Formula & Symmetry & System & Method & Remark & Highest-frequency Γ mode without LO–TO splitting [cm-1] & lab value \\
\hline
rhombohedral barium nickel oxide Ba3NiO4 & R-3c, #167 & +1.2% [11-20] uniaxial strain & r²SCAN & without LO-TO splitting & 605 & - \\
rhombohedral SnZn2SiO6 & R3, #146 & +2.4% (11-20) biaxial strain & r²SCAN & without LO-TO splitting & 743 & - \\
Al4P3As & P3m1 & - & GFN1-xTB (tight binding) & without LO-TO splitting & 422 & - \\
monoclinic Bi6La3SbAs2 & C2/m, #12 & +1% (010) biaxial strain & PET-OMat-S (machine-learned potential) & doubtful: it relaxed to a cell whose proportions differ from the given one's by over 8%; without LO-TO splitting & 144 & - \\
rhombohedral zirconium carbide Zr3C2 & R3m, #160 & - & PET-OMAD-S (machine-learned potential) & without LO-TO splitting & 577 & - \\
orthorhombic Au2AgPd3In2 intermetallic & C222, #21 & - & r²SCAN & without LO-TO splitting & 176 & - \\
orthorhombic yttrium manganese tin silicide Y2Mn4SnSi3 & Amm2, #38 & - & r²SCAN & without LO-TO splitting & 374 & - \\
CsCl-type ZnLa & Pm-3m, #221 & - & PET-OMAD-S (machine-learned potential) & without LO-TO splitting & 120 & - \\
monoclinic Pb4AsI5 & C2/m, #12 & - & r²SCAN & without LO-TO splitting & 146 & - \\
monoclinic Rb3BAs2 & C2/c, #15 & 4.5 GPa & HSE & without LO-TO splitting & 1048 & - \\
tetragonal indium aluminum phosphide InAlP2 & P-4m2, #115 & -1.5% (100) biaxial strain & GGA-PBEsol & without LO-TO splitting & 430 & - \\
monoclinic lanthanum gold selenide LaAuSe2 & C2/m, #12 & - & r²SCAN & without LO-TO splitting & 233 & - \\
NaAg3HfSe4 & P-43m & - & DFT-LDA & without LO-TO splitting & 251 & - \\
triclinic NbZnLaBaO6 & P1, #1 & - & GGA-PBEsol & without LO-TO splitting & 741 & - \\
tetragonal Al2BAs3 & I-4m2, #119 & constrained to the Al2BP3 lattice & GGA-PBEsol & without LO-TO splitting & 647 & - \\
chalcopyrite ZnGeP2 & - & +0.5% (110) biaxial strain & SevenNet-0 (machine-learned potential) & without LO-TO splitting & 306 & unstrained ZnGeP2 (I-42d): highest zone-centre phonon = 399 cm⁻¹ (optical phonon spectroscopy) \\
Ni3C & R-3c & +2.4% biaxial strain in the (0001) plane & r²SCAN & without LO-TO splitting & 677 & - \\
monoclinic ZnMg3SeTe3 & Cm, #8 & +0.75% (100) biaxial strain & r²SCAN & without LO-TO splitting & 287 & - \\
trigonal Al5InAs4P2 & P3m1, #156 & - & PET-OMAD-S (machine-learned potential) & without LO-TO splitting & 432 & - \\
Mg5PdSn & P4/mmm & - & SG4 & without LO-TO splitting & 293 & - \\
CsNaSe & P42/mmc & - & GGA-PBEsol & without LO-TO splitting & 138 & - \\
cubic IrAgCuAl intermetallic & F-43m, #216 & - & SOGGA11 & without LO-TO splitting & 256 & - \\
rhombohedral MgCdSSe & R3m, #160 & +1.5% (0001) biaxial strain, out-of-plane dimension fixed & r²SCAN & without LO-TO splitting & 353 & - \\
tetragonal potassium cadmium antimonide KCdSb & P4/nmm, #129 & - & PET-OMAD-S (machine-learned potential) & without LO-TO splitting & 143 & - \\
tetragonal Pt3RhCu2Al6 intermetallic & I4mm, #107 & -1% (001) biaxial strain & PET-OMat-S (machine-learned potential) & without LO-TO splitting & 327 & - \\
rhombohedral strontium indium phosphide SrIn2P2 & R-3m, #166 & - & GGA-PBEsol & without LO-TO splitting & 271 & - \\
cubic barium strontium germanide BaSrGe & F-43m, #216 & - & r²SCAN & without LO-TO splitting & 115 & - \\
β-MoGe2 & I4/mmm & +1.6% uniaxial strain along [001] & HSE & without LO-TO splitting & 269 & - \\
trigonal Cd6S5Se & P-3m1, #164 & - & r²SCAN & without LO-TO splitting & 274 & - \\
rhombohedral InSe & - & -3% [1-100] uniaxial strain & DFT-LDA & without LO-TO splitting & 231 & unstrained InSe (gamma (layered), R3m): highest zone-centre phonon = 227 cm⁻¹ (Raman) \\
tetragonal strontium platinum selenide Sr2PtSe & P4/mmm, #123 & - & GGA-PBEsol & without LO-TO splitting & 157 & - \\
HfSn3Zr4C2 & Fmmm & - & GGA-PBEsol & without LO-TO splitting & 585 & - \\